| compound | space group | system | method | result | experiment |
|---|---|---|---|---|---|
| In2Ti2O7 | C2/m | -2% biaxial strain in the (001) plane | mBJ | computed smallest direct gap 4.394 eV | - |
| HfSeBr2 | R3m | - | HSE06 hybrid DFT | computed smallest direct gap 2.989 eV; hole eff. mass (directional harmonic avg.) 2.547 m0 | - |
| ScPb2TaO6 | P21/c | - | DFT (PBEsol) | computed smallest direct gap 2.564 eV | - |
| C8H8N18O8 | P-1 | -1% biaxial strain in the (001) plane | HSE06+D3 | computed smallest direct gap 2.977 eV; hole eff. mass (directional harmonic avg.) 5.188 m0; energy difference ΔE with respect to the unstrained lattice 0.486 meV per atom; average of the two in-plane principal stresses (tension taken as positive) -0.412 GPa | - |
| C5H3BrN2Te2 | P1 | at 4 GPa | HSE06+D3 | computed smallest direct gap 1.738 eV; hole eff. mass (directional harmonic avg.) 0.431 m0 | - |
| CuGaTeS | Cc | +2% biaxial strain in the (001) plane | DFT (PBEsol) | computed smallest direct gap 0.460 eV | - |
| Ga2TeSe2 | P1 | +2.4% biaxial strain in the (001) plane, other dimensions held | HSE06 hybrid DFT | computed smallest direct gap 1.954 eV | - |
| GeI2 | P63mc | on the lattice of GeAt2 | DFT-LDA | computed smallest direct gap 2.009 eV | unstrained GeI2 (P-3m1): band gap 2.59 eV (optical measurement) |
| ZnTe | P6422 | -3% biaxial strain in the (10-10) plane, other dimensions held | r2SCANh | computed smallest direct gap 1.610 eV | unstrained ZnTe (cubic, F-43m): band gap 2.26 eV (300 K) |
| H3S2 | P1 | - | B3LYP | computed smallest direct gap 5.266 eV | - |
| CaWO4 | I41/a | +3% biaxial strain in the (100) plane | HSE06 hybrid DFT | computed smallest direct gap 5.511 eV | - |
| PbSnS2 | Amm2 | - | RS-DDH | computed smallest direct gap 1.095 eV | - |
| OI-HfO2 | - | +1.5% shear strain between [001] and [010] | r2SCAN meta-GGA | computed smallest direct gap 5.007 eV | unstrained HfO2 (phase not stated): smallest direct gap 5.9 eV |
| Ta2MoO8 | Cmm2 | at 10 GPa | DFT (PBEsol) | computed smallest direct gap 1.728 eV | - |
| HBr phase III | Cmc21 | +2.4% biaxial strain in the (001) plane, other dimensions held | DFT-LDA | computed smallest direct gap 4.276 eV | - |
| KPH | P1 | +3% uniaxial strain along [100], other dimensions held | HSE06 hybrid DFT | computed smallest direct gap 2.924 eV | - |